Computed values

r2SCAN meta-GGA gives Sb3AsTe3 (R3m) an elastic shear modulus of 19.2 GPa and an E-modulus of 47 GPa.
r2SCAN meta-GGA predicts that LiBC (P63/mmc) has an elastic shear modulus of 140 GPa and an E-modulus of 324 GPa.
r2SCAN meta-GGA predicts that the Fe-Co compound Fe5Co24 (No. 217) has an elastic shear modulus of 71 GPa and an E-modulus of 191 GPa.
r2SCAN meta-GGA predicts that the Y-Pt-Cu compound YPtCu (No. 62) has an elastic shear modulus of 27 GPa and an E-modulus of 77 GPa.
r2SCAN meta-GGA gives the La-Ni-Cu compound La3Ni2Cu3 (No. 63) an elastic shear modulus of 16 GPa and an E-modulus of 44 GPa.
r2SCAN meta-GGA predicts that K3YSb2O6 (P-3m1) has an elastic shear modulus of 30 GPa and an E-modulus of 73 GPa.
r2SCAN+U gives CaMnTi8P12O48 (No. 148) an elastic shear modulus of 55 GPa and an E-modulus of 136 GPa.
r2SCAN+rVV10 predicts that SnAsSe (No. 12) has an elastic shear modulus of 13 GPa and an E-modulus of 34 GPa.
r2SCAN meta-GGA gives hexagonal InGaO3 (P63/mmc) an elastic shear modulus of 83 GPa and an E-modulus of 219 GPa.
r2SCAN+U predicts that the calcium manganese oxide Ca2Mn3O8 (No. 12) has an elastic shear modulus of 65 GPa and an E-modulus of 169 GPa.
DFT (PBEsol) predicts that hexagonal tantalum diboride has an elastic shear modulus of 211 GPa and an E-modulus of 520 GPa. In the lab, it shows a shear modulus of 228 GPa (powder) and a Young's modulus of 550 GPa.
r2SCAN+U predicts that the zinc manganese sulfide ZnMnS2 (No. 156) has an elastic shear modulus of 25 GPa and an E-modulus of 66 GPa.
r2SCAN meta-GGA predicts that the Pt-Cu-Al compound Pt2CuAl (No. 123) has an elastic shear modulus of 92 GPa and an E-modulus of 242 GPa.
r2SCAN+rVV10 predicts that Sc2Se2S (No. 12) has an elastic shear modulus of 40 GPa and an E-modulus of 98 GPa.
r2SCAN+rVV10 predicts that CsSbO3 (R-3) has an elastic shear modulus of 28 GPa and an E-modulus of 71 GPa.
r2SCAN meta-GGA predicts that Cd5TeSe4 (P3m1) has an elastic shear modulus of 15 GPa and an E-modulus of 40 GPa.
r2SCAN+rVV10 gives AsTe5 (No. 65) an elastic shear modulus of 13 GPa and an E-modulus of 36 GPa.
r2SCAN meta-GGA gives the Ti-Mn-Pt compound TiMnPt2 (No. 123) an elastic shear modulus of 88 GPa and an E-modulus of 230 GPa.
r2SCAN meta-GGA predicts that the rubidium strontium iodide RbSrI3 (No. 63) has an elastic shear modulus of 6 GPa and an E-modulus of 16 GPa.
r2SCAN meta-GGA predicts that NaSCN (Pnma) has an elastic shear modulus of 7.9 GPa and an E-modulus of 21 GPa.
r2SCAN+U gives the titanium vanadium oxide TiV3O9 (No. 9) an elastic shear modulus of 29 GPa and an E-modulus of 71 GPa.
r2SCAN meta-GGA gives Na3VO4 (sodium orthovanadate) (No. 31) an elastic shear modulus of 17 GPa and an E-modulus of 47 GPa.
r2SCAN meta-GGA gives the actinium boride AcB6 (No. 221) an elastic shear modulus of 157 GPa and an E-modulus of 364 GPa.
r2SCAN meta-GGA predicts that C49 hafnium disilicide has an elastic shear modulus of 102 GPa and an E-modulus of 244 GPa.
r2SCAN meta-GGA predicts that Ti2LiO4 spinel has an elastic shear modulus of 74 GPa and an E-modulus of 189 GPa.
r2SCAN meta-GGA predicts that the calcium rhodium phosphide CaRh5P3 (No. 63) has an elastic shear modulus of 56 GPa and an E-modulus of 151 GPa.
r2SCAN meta-GGA gives the iron aluminum silicide Fe4Al3Si (No. 139) an elastic shear modulus of 80 GPa and an E-modulus of 191 GPa.
r2SCAN meta-GGA gives Na8As2Te (Immm) an elastic shear modulus of 16 GPa and an E-modulus of 40 GPa.
r2SCAN meta-GGA predicts that the hafnium selenide Hf3Se (No. 63) has an elastic shear modulus of 51 GPa and an E-modulus of 134 GPa.
r2SCAN meta-GGA predicts that the zirconium sulfide Zr3S4 (No. 65) has an elastic shear modulus of 51 GPa and an E-modulus of 131 GPa.
DFT (PBEsol) gives the La-Nb-Os compound LaNb2Os2 (No. 139) an elastic shear modulus of 38.9 GPa and an E-modulus of 109 GPa.
r2SCAN meta-GGA gives B2 cesium iodide an elastic shear modulus of 7 GPa and an E-modulus of 19 GPa. Measurements on it find a shear modulus of 7.2 GPa and a Young's modulus of 18 GPa (cubic, polycrystal, 293 K).